Benchmark for TeO2 (P41212)

Volume: expt.: 14.70 Å³/atom (diffraction) | calculated: r²SCAN+rVV10 16.85 Å³/atom
Band gap: expt.: 3.69 eV (optical gap, from a Tauc plot for an indirect gap, at room temperature, by diffuse reflectance, on a powder) | calculated: DD-r²SCANH with spin-orbit coupling 5.47 eV; r²SCAN+rVV10 3.77 eV; DFT-r2SCAN 3.80 eV; G0W0 with spin-orbit coupling 5.16 eV; DFT-HSE06 4.62 eV
Electronic dielectric constant: expt.: 5.38 (alpha, tetragonal paratellurite, single crystal, along c, 300 K, FT-IR reflectance) | calculated: DFT-r2SCAN 4.2